Formula; Space group; Functional; Result; experiment
AgORb; I4/mmm, #139; r2SCAN+rVV10; cell volume per atom 24 A^3/atom; volume 23.74 Å³/atom (diffraction)
CN₄Th₂; P6₃/mmc, #194; HSE06; calculated Eg (direct) 3.13 eV; -